DFT results

In2AlP3 in Imm2, (010) surface plane, 18.2 Å film / GGA-PBEsol / calculated smallest valence-to-conduction band gap at the same k-point: 1.432 eV
SiO2 in I41/amd / HSE06@PBE / calculated smallest valence-to-conduction band gap at the same k-point: 8.937 eV [expt.: SiO2 (P42/mnm): optical gap = 8.75 eV (single crystal, 290 K, optical absorption threshold)]
Sb2Te3 in R-3m, 2D slab, 3 layers / revPBE+D3(BJ) / calculated smallest valence-to-conduction band gap at the same k-point: 0.288 eV
ScAlN2 in P4/mmm / PBE0 / calculated smallest valence-to-conduction band gap at the same k-point: 2.527 eV